DFT results

HfS8Sn2Zr (#21) / r²SCAN / ρ 4.126 g/cc / mean nearest-neighbour distance 2.521 Å / cell parameter a 7.075 Å / length of lattice vector b 12.28 Å / unit cell dimension c 7.076 Å / avg. distance from Zr to its 6 NNs 2.562 Å
B3 titanium(IV) carbide / PET-OMat-S+D3(BJ) (machine-learned potential) / volume 12.9 Å³ per atom; vs experimental value: TiC (Fm-3m): volume = 10.13 Å³/atom (diffraction)
WC, (11-20) film, about 9 Å thick, with P for the outermost C / GGA-PBE / mean nearest-neighbour distance 2.112 Å / separation of the outermost nuclei along the surface normal 8.670 Å / dNN between a substituted site and the rest of the film 2.466 Å
CsGaS2-mC16 (001) surface, film thickness 8.3 Å / PBE+D3(BJ) / E_vac − E_CBM 2.64 eV
CdZnCl4 (C2/m) / PET-OMAD-S+D3(BJ) (machine-learned potential) (remark: without LO-TO splitting) / top zone-centre optical mode 251 cm⁻¹
Ge4InBiSb2Te10 (Pm) / MACE-MPA-0 (machine-learned potential) / formation energy from the elements -0.13 eV per atom
Heusler Fe2SnTi / r²SCAN / formation energy from the elements -0.07 eV per atom
MoNi (101) surface (#123), film thickness 8.6 Å / vdW-DF-cx (remark: doubtful: it includes the strain energy of another functional's geometry) / surface energy σ 2.86 J m⁻²
ordered Hf0.5Zr0.5O2 (#115), neutral lithium in an interstitial position, 24-atom supercell, referenced to the pure elements / DFT-LDA (remark: doubtful: it includes the strain energy of another functional's geometry) / E_f 1.27 eV
N2ScY (#123) / SevenNet-0+D3(BJ) (machine-learned potential) / volume 13.0 Å³ per atom
ClLiO4 (#63) / GGA-PBE / max. Γ phonon freq. (computed cell) 1078 cm⁻¹
FeCo7 (P-6m2) / r²SCAN / magnetic moment 1.86 μB per atom
Al2GaLi3O6 (10-10) surface (#157), film thickness 13.9 Å / r²SCAN / calculated band-gap energy 2.34 eV
6H-zinc(II) sulfide (10-10) surface, film thickness 4.4 Å / DFT-LDA / E_vac − E_CBM 4.19 eV; vs experimental value: ZnS (cubic, F-43m): electron affinity = 3.9 eV (298 K)
α-gallium monotelluride, 2D slab, 2-layer slab / PBE+D3(BJ) / hole effective mass (harmonic mean over directions) 4.010 m_e
LaIrSi-type AsBaPt (001) surface, film thickness 10.1 Å / BLYP / work function 2.58 eV